At the PBEsol level, a magnesium substitutional on copper (Mg_Cu) in 3R-CuLaO₂ (1 in 8) shows a lattice parameter a of 3.813 angstrom, a c-axis lattice parameter of 16.96 angstrom, a mean distance between the dopant and its 2 nearest neighbours of 1.878 angstrom and a ΔV/V (per-atom volumes) of 0.625 %.
At the PBE level, a bismuth substitutional on germanium (Bi_Ge) (site 3 of 3) in Co₆ZrGe₆ in P3̄1m (1 in 18) shows a lattice parameter a of 5.103 angstrom, a c-axis lattice parameter of 7.839 angstrom, a mean distance between the dopant and its 6 nearest neighbours of 2.577 angstrom and a ΔV/V (per-atom volumes) of 2.352 %.
At the PBE+D3(BJ) level, ordered GaTe₀.₅Se₀.₅ in P3̄m1 shows a lattice parameter a of 3.933 angstrom, a c-axis lattice parameter of 32.55 angstrom, a D_calc of 5.269 g cm⁻³, a mean distance to the closest neighbouring atom of 2.517 angstrom and a mean interlayer spacing ⟨d⟩ of 8.138 angstrom.
At the PBE level, a thin (010)-oriented layer of MoWNb (about 9 Å thick (on the ordered crystal's own axes)) shows a lattice parameter a of 3.209 angstrom, a lattice constant b of 13.61 angstrom, a mean distance to the closest neighbouring atom of 2.724 angstrom and a geometric thickness (center to center of the outermost atoms) of 6.867 angstrom.
At the PBEsol level, a sulfur substitutional on nitrogen (S_N) (site 5 of 6) in LaBN₂ in P1̄ (1 in 12) shows a lattice parameter a of 6.455 angstrom, a lattice constant b of 6.957 angstrom, a c-axis lattice parameter of 7.981 angstrom, an average distance from the impurity site to its closest neighbour of 1.823 angstrom and a ΔV/V (per-atom volumes) of 3.691 %.
At the PBEsol level, spinel CdAl2O4 in Fd-3m shows a lattice parameter a of 8.395 angstrom, a D_calc of 5.173 g cm⁻³, a mean distance to the closest neighbouring atom of 1.968 angstrom and an average distance between Cd and its 4 nearest neighbours of 2.109 angstrom.
At the PBEsol level, Zn substituting for Ga (next to 4 As) in Ga2AlNAs2 in Imm2 (1 in 10) shows a lattice parameter a of 3.634 angstrom, a lattice constant b of 3.790 angstrom, a c-axis lattice parameter of 15.66 angstrom, a mean distance between the dopant and its 4 nearest neighbours of 2.363 angstrom and a ΔV/V (per-atom volumes) of -0.222 %.
According to PBE, orthorhombic TiBaO₃ (under +0.5% of biaxial strain in the (001) plane) has a lattice parameter a of 4.002 angstrom, a lattice constant b of 5.837 angstrom and a c-axis lattice parameter of 5.845 angstrom. Experiment gives TiBaO3 (Amm2) a = 3.99, b = 5.669, c = 5.682 Å (diffraction, on the paper's own axes).
According to PBEsol, S substituting for Cl in BaPCl in Cc (under -3% of biaxial strain in the (001) plane (on the ordered crystal's own axes), 12.5% S) has a lattice parameter a of 8.911 angstrom, a lattice constant b of 4.596 angstrom, a c-axis lattice parameter of 9.608 angstrom, an average distance from the impurity site to its closest neighbour of 2.090 angstrom and a ΔV/V (per-atom volumes) of -0.095 %.
According to r2SCAN, a phosphorus substitutional on selenium (P_Se) in ordered CdS₀.₇₅Se₀.₂₅ in P3m1 (25% P) has a lattice parameter a of 4.178 angstrom, a c-axis lattice parameter of 13.77 angstrom, a mean distance between the dopant and its 4 nearest neighbours of 2.519 angstrom and a ΔV/V (per-atom volumes) of -0.787 %.
At the PBE level, AlGa₂As₃ in I4̄m2 (under +1% of biaxial strain in the (001) plane) shows a lattice parameter a of 4.107 angstrom and a c-axis lattice parameter of 17.11 angstrom.
According to PBEsol, ZnLiP in F4̄3m has a lattice parameter a of 5.674 angstrom, a D_calc of 3.756 g cm⁻³, a mean distance to the closest neighbouring atom of 2.457 angstrom and an average distance between P and its 8 nearest neighbours of 2.457 angstrom. Measurements on it find a = 5.76 Å (filled zincblende).
At the PBEsol level, ordered Hf₀.₅Zr₀.₅O₂ in I4₁/a shows a lattice parameter a of 5.056 angstrom, a c-axis lattice parameter of 10.32 angstrom, a D_calc of 8.403 g cm⁻³, a mean distance to the closest neighbouring atom of 2.070 angstrom and a shortest nearest-neighbor distance of 2.070 angstrom.
At the PBE+D3(BJ) level, ZrSSe in C2/m shows a lattice parameter a of 13.35 angstrom, a lattice constant b of 3.686 angstrom and a c-axis lattice parameter of 6.378 angstrom.
According to PBEsol, MoNbTiSi₆ in P2 has a lattice parameter a of 4.692 angstrom, a lattice constant b of 6.493 angstrom and a c-axis lattice parameter of 4.697 angstrom.
At the PBEsol level, a hafnium substitutional on yttrium (Hf_Y) in ordered Na₀.₅Li₀.₅YS₂ in C2/m (12.5% Hf) shows a lattice parameter a of 12.87 angstrom, a lattice constant b of 3.858 angstrom, a c-axis lattice parameter of 6.685 angstrom, a mean distance between the dopant and its 6 nearest neighbours of 2.573 angstrom and a ΔV/V (per-atom volumes) of -2.049 %.
At the PBEsol level, a phosphorus substitutional on selenium (P_Se) (5-fold site) in MnThSe₃ in Cmcm (8.33% P) (remark: not the ground state) shows a lattice parameter a of 3.976 angstrom, a lattice constant b of 11.90 angstrom, a c-axis lattice parameter of 9.236 angstrom, a mean distance between the dopant and its 5 nearest neighbours of 2.736 angstrom and a ΔV/V (per-atom volumes) of -3.820 %.
At the PBE level, PbSnSTe in R3m shows a lattice parameter a of 4.387 angstrom, a c-axis lattice parameter of 21.61 angstrom, a D_calc of 6.713 g cm⁻³, a mean distance to the closest neighbouring atom of 3.018 angstrom and a shortest nearest-neighbor distance of 2.954 angstrom.
At the PBE+D3(BJ) level, an oxygen substitutional on nitrogen (O_N) in MgNSe₃ in R3̄ (12.5% O) shows a lattice parameter a of 5.940 angstrom, a c-axis lattice parameter of 19.51 angstrom, a mean distance between the dopant and its 3 nearest neighbours of 2.013 angstrom and a ΔV/V (per-atom volumes) of 0.742 %.
At the PBEsol level, Cd substituting for Sc (site 2 of 3) in Sc5AlN6 in P2/m (1 in 10) shows a lattice parameter a of 5.444 angstrom, a lattice constant b of 3.126 angstrom, a c-axis lattice parameter of 7.688 angstrom, a mean distance between the dopant and its 6 nearest neighbours of 2.362 angstrom and a ΔV/V (per-atom volumes) of 1.421 %.
According to PBE, ordered LiTa₀.₅Nb₀.₅S₃ in R3 has a lattice parameter a of 6.314 angstrom, a c-axis lattice parameter of 16.93 angstrom, a D_calc of 4.092 g cm⁻³, a mean distance to the closest neighbouring atom of 2.372 angstrom and an average distance between Li and its 6 nearest neighbours of 2.592 angstrom.
According to PBEsol, a copper substitutional on zinc (Cu_Zn) in ordered Mg₀.₂₅Cd₀.₅Zn₀.₂₅S in P3m1 (1 in 4) has a lattice parameter a of 3.986 angstrom, a c-axis lattice parameter of 13.16 angstrom, a mean distance between the dopant and its 4 nearest neighbours of 2.332 angstrom and a ΔV/V (per-atom volumes) of -0.867 %.
According to PBE+D3(BJ), AgScBr₄ in P2/m has a lattice parameter a of 6.203 angstrom, a lattice constant b of 3.893 angstrom, a c-axis lattice parameter of 7.006 angstrom, a D_calc of 4.638 g cm⁻³, a mean distance to the closest neighbouring atom of 2.681 angstrom and an angle between the a and c axes of the conventional cell of 91.20 degrees.
According to PBEsol, Si substituting for Ga (next to 4 As) in InGaPAs in P3m1 (1 in 9) has a lattice parameter a of 4.073 angstrom, a c-axis lattice parameter of 20.10 angstrom, a mean distance between the dopant and its 4 nearest neighbours of 2.413 angstrom and a ΔV/V (per-atom volumes) of 0.180 %.
According to PBE, a lead substitutional on hafnium (Pb_Hf) in Zr₂HfN₃ in I4/mmm (1 in 5) has a lattice parameter a of 3.268 angstrom, a c-axis lattice parameter of 13.90 angstrom, a mean distance between the dopant and its 6 nearest neighbours of 2.491 angstrom and a ΔV/V (per-atom volumes) of 3.270 %.
According to PBEsol, a carbon substitutional on nitrogen (C_N) (site 4 of 6) in AlGa₂N₃ in Cm (16.7% C) has a lattice parameter a of 16.73 angstrom, a lattice constant b of 3.119 angstrom, a c-axis lattice parameter of 5.194 angstrom, a mean distance between the dopant and its 4 nearest neighbours of 1.999 angstrom and a ΔV/V (per-atom volumes) of 2.041 %.
According to PBE+D3(BJ), Cl substituting for S in 2H-MoS2 in P63/mmc (under +3.6% of biaxial strain in the (0001) plane, 1 in 16) has a lattice parameter a of 3.261 angstrom, a c-axis lattice parameter of 11.93 angstrom, a mean distance between the dopant and its 3 nearest neighbours of 2.526 angstrom and a ΔV/V (per-atom volumes) of 0.044 %.
According to PBE, Pb8SeTe7 in C2/m has a lattice parameter a of 30.22 angstrom, a lattice constant b of 4.609 angstrom, a c-axis lattice parameter of 7.983 angstrom and an angle between the a and c axes of the conventional cell of 95.03 degrees.
At the PBEsol level, PbSnBa₂O₆ in Fm3̄m shows a lattice parameter a of 8.400 angstrom, a D_calc of 7.805 g cm⁻³, a mean distance to the closest neighbouring atom of 2.246 angstrom and an average distance between Ba and its 12 nearest neighbours of 2.970 angstrom.
According to PBE, a two-dimensional crystal of ordered Sb₂S₁.₅Te₁.₅ has a lattice parameter a of 4.088 angstrom, a lattice constant b of 7.305 angstrom and a geometric thickness (center to center of the outermost atoms) of 7.236 angstrom.
According to r2SCAN+D3(BJ), a substitutional antimony atom (Sb_Te) in trigonal Te in P3₂21 (5.56% Sb) has a lattice parameter a of 4.466 angstrom, a c-axis lattice parameter of 5.868 angstrom, a mean distance between the dopant and its 2 nearest neighbours of 2.880 angstrom and a ΔV/V (per-atom volumes) of -1.219 %.
At the PBE level, HfZrSi2O8 in I-4m2 shows a lattice parameter a of 6.666 angstrom, a c-axis lattice parameter of 6.030 angstrom, a D_calc of 5.625 g cm⁻³, a mean distance to the closest neighbouring atom of 1.730 angstrom and an average distance between Si and its 4 nearest neighbours of 1.648 angstrom.